Computed values

Compound  Space group  System  Functional  Remark  Result  measured
monoclinic Hg₃ZnSe₂TeS  No. 6  biaxially strained by -1% in the (001) plane  MACE-MPA-0 (machine-learned potential)  -  energy relative to the unstrained cell 1.236 meV/atom; mean in-plane stress, positive in tension -0.675 GPa  -
rhombohedral Al₂PAs  No. 160  under biaxial strain of +1% in the (0001) plane, other dimensions fixed  DFT (PBEsol)  -  mean distance to the nearest neighbour 2.406 Å; shortest distance from As to its first shell of neighbours 2.451 Å; longest distance from As to its first shell of neighbours 2.466 Å  -
monoclinic Si₂CGe  No. 8  biaxially strained by +2% in the (001) plane  DFT (PBEsol)  -  theoretical band gap 0.00 eV  -
trigonal Ta₃Mo₃C₄Si₂  No. 164  -  SevenNet-l3i5 (machine-learned potential)  -  volume 12.7 Å³/atom  -
tetragonal WP₂  No. 139  -  r2SCAN+D3(BJ)  -  theoretical band gap 0.00 eV  WP2 (Cmc21): band gap = 0 eV (a metal, no gap)
Mo4NiP  P4/mcc  -  DFT (PBE)  -  energy of formation -0.19 eV/atom  -
orthorhombic Zr₂SnSiO₈  No. 47  -  SevenNet-0 (machine-learned potential)  without LO-TO splitting  top optical phonon 804 cm-1  -
GeZrO4  P-4m2  -  TPSS  -  theoretical smallest direct gap 1.278 eV  -
ZnFeO2  P4/mmm  -  DFT (PBEsol)  -  volume 9.9 Å³/atom  -
rhombohedral InGa₂Al₂N₅  No. 160  biaxially strained by -2.4% in the (112̄0) plane  r2SCAN meta-GGA  -  volume 11.4 Å³/atom  -
rhombohedral SrAl₂TiO₆  No. 155  pressurized to 2.5 GPa  r2SCAN meta-GGA  doubtful  mean electron mass 1.66 m_e  -
orthorhombic ZrW₃Si₄  No. 25  [001]–[010] shear strain: +1.5%  DFT (PBEsol)  -  mean distance to the nearest neighbour 2.536 Å; shortest distance from W to its first shell of neighbours 2.473 Å; longest distance from W to its first shell of neighbours 2.690 Å  -
rhombohedral ZnCO₃  No. 167  keeping the CdCO₃ lattice  DFT (PBE)  -  lowest optical phonon at the zone centre (negative if imaginary) -91.02 cm⁻¹; mean electronic relative permittivity 3.546; long-wavelength refractive index (mean over directions) 1.883; birefringence (extraordinary less ordinary index) -0.289  unstrained ZnCO3 (smithsonite, R-3c): refractive index = 1.73 (at 589 nm, mean of highest and lowest indices), size of the birefringence = 0.23 (at 589 nm)
orthorhombic InSbS₄  No. 65  pressurized to 6 GPa  DFT (PBEsol)  -  lattice constant a 8.102 Å; lattice constant b 8.400 Å; lattice constant c 3.812 Å; density 4.669 g/cm³; mean distance to the nearest neighbour 2.476 Å; shortest distance from S to its first shell of neighbours 2.454 Å  -
AsNbO4  P-1  -  DFT (PBEsol)  -  static permittivity 22.3  -
orthorhombic ZrVW  No. 74  -  PET-OMat-S (machine-learned potential)  -  energy of formation -0.08 eV/atom  -
ScTaInC  P63mc  +1.6% biaxial strain in the (0001) plane  DFT (PBEsol)  -  strain normal to the (0001) plane -0.779 %  -
In3GaP4  P-43m  -  DFT (PBE)  -  lowest optical phonon at the zone centre (negative if imaginary) 65.97 cm⁻¹  -
cubic YP  No. 225  -  DFT (PBE)  -  density of states within about 0.2 eV of the Fermi level 0.109 states/eV per atom  -
tetragonal InAlP₂  No. 115  -  DFT-LDA  -  theoretical smallest direct gap 1.560 eV  Al0.5In0.5P (alloy, F-43m): smallest direct gap = 2.69 eV (film, 5 K)
TiWO4  I-4m2  on the lattice of NbWO4  r2SCAN meta-GGA  -  mean distance to the nearest neighbour 1.993 Å; mean distance from the Ti site to its 6 nearest neighbours 2.019 Å  -
InP  -  sheet  r2SCAN meta-GGA  doubtful  work function 6.00 eV  -
2H-AlN  -  uniaxial strain ∥ [0001]: +1.6%  DFT-LDA  without LO-TO splitting  top optical phonon 720 cm-1  AlN (F-43m): highest zone-centre phonon = 646 cm⁻¹ (film, infrared spectroscopic ellipsometry)
tetragonal PbTiO₂S  No. 99  pressurized to 5 GPa  DFT (PBE)  -  lattice constant a 3.814 Å; lattice constant c 5.576 Å; density 6.532 g/cm³; mean distance to the nearest neighbour 2.138 Å; shortest distance from Pb to its first shell of neighbours 2.557 Å; longest distance from Pb to its first shell of neighbours 2.557 Å  -